{"formula": "Ta8N13", "sg": "Pmm2", "case": "no spin", "xc": "r2SCAN", "formation energy [eV per atom]": -1.24}
{"formula": "Al2ScGdO6", "sg": "Pmc2_1", "xc": "r2SCAN", "magnetic moment [μB per atom]": 0.00}
{"formula": "GeMo31O47N", "sg": "P1", "xc": "r2SCAN+U", "shear modulus [GPa]": 62, "Young's modulus [GPa]": 168}
{"formula": "rhombohedral LaOF", "sg": "R-3m", "xc": "HSE06", "computed band gap [eV]": 5.85}
{"formula": "Al2Sr3O6", "sg": "I4/mmm", "xc": "r2SCAN, averaged at 300 K, over all directions", "mean hole mass [mₑ]": 1.15}
{"formula": "Cs2Sb2TeS3", "sg": "P-1", "case": "Sn-on-Sb substitution", "xc": "the study of a defect (r2SCAN+rVV10, against HSE06's band edges, with one trapped carrier's self-interaction removed)", "dopant's formation energy in mid-gap [eV]": 0.41}
{"formula": "AlZr", "sg": "P6_3/mmc", "xc": "r2SCAN", "mean energy of a set of vacancies [eV]": 1.91}
{"formula": "Ga4BaO7", "sg": "P312", "xc": "r2SCAN", "shear modulus [GPa]": 71, "Young's modulus [GPa]": 184}
{"formula": "ScHf3N", "sg": "Pmn21", "case": "neutral N vacancy", "xc": "r2SCAN", "change of the net moment by a vacancy [μB]": 0.00}
{"formula": "Mg21Ca11Li2Ge2O36", "sg": "P3m1", "xc": "PBE0", "density [g/cm³]": 3.61, "energy above competing phases [meV/atom]": 135}
{"formula": "Mg9Sb2AsN3", "sg": "P4/mmm", "xc": "HSE06 with spin-orbit coupling where it matters, at 300 K", "density-of-states mass of the holes in HSE06 [mₑ]": 0.44}
{"formula": "Co7Ti4Si4", "sg": "C2/c", "xc": "r2SCAN", "formation energy [eV per atom]": -0.68}
{"formula": "BiBaTlTeO6", "sg": "F-43m", "xc": "r2SCAN", "bulk modulus [GPa]": 129}
{"formula": "Sc2BiSbO8", "sg": "Imm2", "xc": "r2SCAN+rVV10", "bulk modulus [GPa]": 180}
{"formula": "CaInN", "sg": "P63mc", "xc": "r2SCAN", "volume [Å³ per atom]": 18.5}
{"formula": "Ba2TaN3", "sg": "C2/c", "xc": "r2SCAN", "density [g/cm³]": 6.79, "energy above competing phases [meV/atom]": -256, "cohesive energy [eV/atom]": 5.72}
{"formula": "Rh2SiSb", "sg": "P2_1/m", "case": "(101) slab", "xc": "PBEsol", "work function [eV]": 4.62}
{"formula": "ScCuCaSrO3S", "sg": "P4/nmm", "xc": "HSE06", "computed band gap [eV]": 2.94}
{"formula": "Pd2Ni9B10", "sg": "Pm-3m", "xc": "r2SCAN", "bulk modulus [GPa]": 231}
{"formula": "InNa5O4", "sg": "Pmmn", "xc": "DD-r2SCANH with spin-orbit coupling", "excess of the least direct gap over the band gap by DD-r2SCANH [eV]": 0.00}
{"formula": "orthorhombic PdSe2", "xc": "r2SCAN+rVV10", "magnetic moment [μB per atom]": 0.00}
{"formula": "Cd11Hg9Te4S16", "sg": "P-4", "xc": "r2SCAN", "electronic permittivity by r2SCAN": 8.11}
{"formula": "Y24UMo3O48", "sg": "R-3", "xc": "r2SCAN", "shear modulus [GPa]": 69, "Young's modulus [GPa]": 180}
{"formula": "perovskite CaCsH3", "sg": "Pm-3m", "xc": "an estimate of Ce³⁺'s light (r2SCAN+U ΔSCF and a learned potential's force constants, scaled to measurement)", "estimated energy of Ce³⁺'s 5d-4f emission [eV]": 2.14}
{"formula": "TiLi2N2", "sg": "Pmma", "xc": "r2SCAN", "density [g/cm³]": 2.81, "energy above competing phases [meV/atom]": -10, "cohesive energy [eV/atom]": 4.73}
{"formula": "CdTa3P2S2", "sg": "P-62m", "xc": "r2SCAN", "shear modulus [GPa]": 42, "Young's modulus [GPa]": 110}
{"formula": "BaSi2", "sg": "P6/mmm", "xc": "r2SCAN+rVV10", "formation energy [eV per atom]": -0.43, "lab value": "BaSi2 (Pnma): formation enthalpy -140 kJ/mol (powder, Knudsen effusion vapour pressures)"}
{"formula": "AlCuF6", "sg": "R-3", "case": "(01-12) slab", "xc": "HSE06, as a correction to r2SCAN+rVV10", "ionisation energy by HSE06 [eV]": 13.44}
{"formula": "SnHfBa3Se4S3", "sg": "P6_3", "xc": "r2SCAN+rVV10", "shear modulus [GPa]": 15, "Young's modulus [GPa]": 40}
{"formula": "Bi11TlPd6", "sg": "Cm", "xc": "r2SCAN", "shear modulus [GPa]": 16, "Young's modulus [GPa]": 45}
{"formula": "η-Ru2Zr4N", "xc": "r2SCAN", "formation energy [eV per atom]": -0.94}
{"formula": "MoW8Lu15O48", "sg": "P1", "xc": "r2SCAN", "largest atomic moment [μB]": 1.52, "magnetisation [T]": 0.00, "lead of parallel spins over the best other order [meV per magnetic atom]": -3}